| Compound | Symmetry | Case | Functional | Result | expt. |
|---|---|---|---|---|---|
| inverse perovskite InNSc₃ | - | at 1.5 GPa | r2SCAN meta-GGA | lattice parameter a 4.444 Å; crystal density 4.988 g/cm3; nearest-neighbor distance averaged over all atoms 2.406 Å; minimum first-shell coordination distance d_min of Sc 2.222 Å; maximum distance from Sc to its first-shell neighbors 2.222 Å; change in cell volume -1.281 % | InNSc3 (Pm-3m) at ambient pressure: a = 4.45 Å (powder) |
| Cu5Ge | R32 | +1.5% uniaxial strain along [11-20] | DFT (PBEsol) | DOS within ~0.2 eV of EF 0.282 states/eV per atom; strain energy per atom 1.098 meV per atom; uniaxial stress (tension positive) 1.971 GPa | - |